C7H8N2OS2 (P-1): calculated and measured properties

Volume. Calculations give 10.61 Å³/atom with r²SCAN+rVV10. Measurements give 11.48 Å³/atom (294 K, diffraction).